Simulation summary

compound, symmetry, case, experiment, method, remark, result
H₂NNa, P-42₁m, (001) in-plane biaxial strain of -1.5%, -, PBEsol+D3(BJ), -, lowest zone-center optical phonon frequency (negative if imaginary) 163.3 1/cm
AlCuRu₂, P4mm, -, -, hybrid DFT (HSE06), -, lowest zone-center optical phonon frequency (negative if imaginary) 164.4 1/cm
T′-lanthanum cuprate, -, "ε_biax = +3% in the (110) plane, all other strains zero", -, DFT-PBEsol, -, lowest zone-center optical phonon frequency (negative if imaginary) 97.36 1/cm
In₂La₃, Immm, -, -, hybrid DFT (HSE06), -, lowest zone-center optical phonon frequency (negative if imaginary) 10.19 1/cm
BaSSe₃Sr₅Te₂, Cm, "ε_[100] = -0.8%, uniaxial", -, SevenNet-0 (machine-learned potential), -, lowest zone-center optical phonon frequency (negative if imaginary) 41.47 1/cm
AlGaMgSSeTe₂, P1, (010) in-plane biaxial strain of +1.5%, -, DFT-PBEsol, -, lowest zone-center optical phonon frequency (negative if imaginary) 62.75 1/cm; ε∞ (isotropic average) 7.059; n∞ (orientational average) 2.657
BeS₄Te₂Zn₅, P3m1, -, -, PET-MAD-S 1.6 (machine-learned potential), -, "lowest zone-center optical phonon frequency (negative if imaginary) 36.34 1/cm; κl,avg (300 K) 15.35 W/(m K); basal-plane (⊥ c) lattice thermal conductivity at room temperature 17.27 W/(m K); c-axis lattice thermal conductivity at room temperature 11.51 W/(m K); mean phonon thermal conductivity κph at room temperature, excluding phonon-isotope scattering 16.25 W/(m K)"
Nb2Ru2CN, Pm, -, -, PET-OMat-S (machine-learned potential), -, lowest zone-center optical phonon frequency (negative if imaginary) 120.9 1/cm
BiGeO₅Sb, Cm, "ε_[001] = +0.8%, uniaxial", -, DFT-PBEsol, -, lowest zone-center optical phonon frequency (negative if imaginary) 44.44 1/cm; ε∞ (isotropic average) 5.308; n∞ (orientational average) 2.304
stannite Cu2CdSnS4, I-42m, at 6 GPa, -, DFT (r2SCAN), -, lowest zone-center optical phonon frequency (negative if imaginary) 49.30 1/cm
CdF₆ScTl, P312, -, -, PET-MAD-S 1.6 (machine-learned potential), -, lowest zone-center optical phonon frequency (negative if imaginary) 50.75 1/cm
As₂CoLaNi, I-4m2, "ε_[001] = -3%, uniaxial", -, MACE-MPA-0 (machine-learned potential), -, lowest zone-center optical phonon frequency (negative if imaginary) -27.40 1/cm
FeHfIrZn, F-43m, -, -, DFT (LDA), -, lowest zone-center optical phonon frequency (negative if imaginary) 162.8 1/cm
CsH₂N, Cm, -, -, DFT (r2SCAN), -, lowest zone-center optical phonon frequency (negative if imaginary) 69.33 1/cm; ε∞ (isotropic average) 2.676; n∞ (orientational average) 1.636
AuIO₂Sr₂, R-3m, -, -, r2SCAN+D3(BJ), -, lowest zone-center optical phonon frequency (negative if imaginary) 52.51 1/cm; ε∞ (isotropic average) 3.949; n∞ (orientational average) 1.987; ne − no 0.026
rhombohedral BaTiO3, R3m, -, "BaTiO3 (P4mm): thermal conductivity = 6.2 W/(m K) (300 K), thermal conductivity = 4.2 W/(m K) (single crystal, in the basal plane, 295 K, scanning thermal microscopy), thermal conductivity = 2.6 W/(m K) (single crystal, along c, 295 K, frequency-domain thermoreflectance)", DFT-PBEsol, -, "lowest zone-center optical phonon frequency (negative if imaginary) 163.4 1/cm; κl,avg (300 K) 6.400 W/(m K); basal-plane (⊥ c) lattice thermal conductivity at room temperature 6.487 W/(m K); c-axis lattice thermal conductivity at room temperature 6.225 W/(m K); mean phonon thermal conductivity κph at room temperature, excluding phonon-isotope scattering 6.424 W/(m K)"
ordered Ge₀.₆₂₅Si₀.₃₇₅, Pm, (001) in-plane biaxial strain of +1.2%, -, MACE-MPA-0 (machine-learned potential), -, lowest zone-center optical phonon frequency (negative if imaginary) 78.56 1/cm
GeINaO₆, P312, -, -, SevenNet-0 (machine-learned potential), -, lowest zone-center optical phonon frequency (negative if imaginary) 121.0 1/cm
ordered TiPtGe₀.₅Si₀.₅, R3m, -, -, DFT (r2SCAN), -, lowest zone-center optical phonon frequency (negative if imaginary) 91.72 1/cm; ε∞ (isotropic average) 16.87; n∞ (orientational average) 4.107
CMo₂Si, P6₃/mmc, -, -, PET-OMAD-S (machine-learned potential), -, lowest zone-center optical phonon frequency (negative if imaginary) 91.10 1/cm
GeInTe₂, R-3m, (0001) in-plane biaxial strain of -1.5%, -, PET-OMAD-S (machine-learned potential), -, lowest zone-center optical phonon frequency (negative if imaginary) 78.90 1/cm
As₂BiIn₄N, R3m, cell parameters taken from In₄NAs₂Sb, -, DFT-PBEsol, -, lowest zone-center optical phonon frequency (negative if imaginary) 16.98 1/cm
Ba₂C₄CaMgO₁₂, Pm, -, -, DFT (r2SCAN), -, lowest zone-center optical phonon frequency (negative if imaginary) -39.32 1/cm; ε∞ (isotropic average) 2.730; n∞ (orientational average) 1.652
F₆GaV, R-3, (0001) in-plane biaxial strain of +1.5%, -, DFT (r2SCAN), -, lowest zone-center optical phonon frequency (negative if imaginary) 125.5 1/cm
scandium niobate (ScNbO₄), Cmc2₁, (001) in-plane biaxial strain of +0.8%, -, DFT-PBEsol, -, lowest zone-center optical phonon frequency (negative if imaginary) -36.95 1/cm
titanium tritelluride (TiTe₃), P2₁/m, at 2 GPa, -, HSE06+D3(BJ), -, lowest zone-center optical phonon frequency (negative if imaginary) 43.63 1/cm
Ag₂Br₂Cl₂Hg, C2, -, -, GFN1-xTB (tight binding), doubtful: it relaxed to a cell whose proportions differ from the given one's by over 8%, lowest zone-center optical phonon frequency (negative if imaginary) 35.92 1/cm
S₂Se₃Sr₆Te, C2/m, -, -, PET-OMAD-S (machine-learned potential), -, lowest zone-center optical phonon frequency (negative if imaginary) 55.98 1/cm
BN₆Sc₅, P2/m, -, -, MACE-MPA-0 (machine-learned potential), -, lowest zone-center optical phonon frequency (negative if imaginary) -666.3 1/cm
ordered Hg₀.₅Zn₀.₅Te, I-42d, at 4.5 GPa, -, HISS, -, lowest zone-center optical phonon frequency (negative if imaginary) 27.30 1/cm
PtS₂SnTe₂, P2/m, "-3.6% strain along the [100] axis, no transverse cell relaxation", -, HSE06+D3(BJ), -, lowest zone-center optical phonon frequency (negative if imaginary) 85.85 1/cm
CuIrSrZn, R3m, -, -, PET-MAD-S 1.6 (machine-learned potential), -, lowest zone-center optical phonon frequency (negative if imaginary) 64.87 1/cm